Within GGA-PBE, O4WYb (I4_1/amd) is found to have an energy of formation of -2.59 eV/atom. Ca2H(BH4)3 (Cm) was studied in r²SCAN, where its energy of formation equals -0.40 eV/atom. Within r²SCAN, ThPd2Al3 (P6/mmm) is found to have an energy of formation of -0.90 eV/atom. Al3BC (P6_3/mmc) was studied in r²SCAN, where its volume equals 12.1 Å³/atom. Within r²SCAN, Sr2As (R-3m) is found to have a volume of 45.1 Å³/atom. CaGeLuPd6 (R3m) was studied in r²SCAN, where its energy of formation equals -0.76 eV/atom. Within GGA-PBE, B2Mn5P (I4/mcm) is found to have a net moment of 1.00 μB/atom. In experiments on it, the saturation moment per atom is 0.6675 μB (polycrystal, 5 K, SQUID magnetometry). HgLiO4Re (F-43m) was studied in r²SCAN, where its density equals 5.03 g/cm³ and its cohesive energy equals 4.66 eV/atom. MoN4Si2 (P6_3/mmc) was studied in r²SCAN, where its energy of formation equals -1.10 eV/atom. Within r2SCAN+U, SrCrAcO4 (I4mm) is found to have a volume of 13.9 Å³/atom. Within HSE, NaNbS3 (R-3) is found to have a calculated least direct gap of 2.14 eV. C15 Fe2Lu was studied in GGA-PBE, where its largest atomic moment equals 1.83 μB, its magnetisation equals 0.78 T, its size of the spin polarisation at Fermi level equals 28 % and its lead of parallel spins over the best other order equals 86 meV per magnetic atom. When it is measured, the ordered moment is 1.7 μB (for Fe, by neutron diffraction) and the saturation moment per atom is 0.99 μB (C15).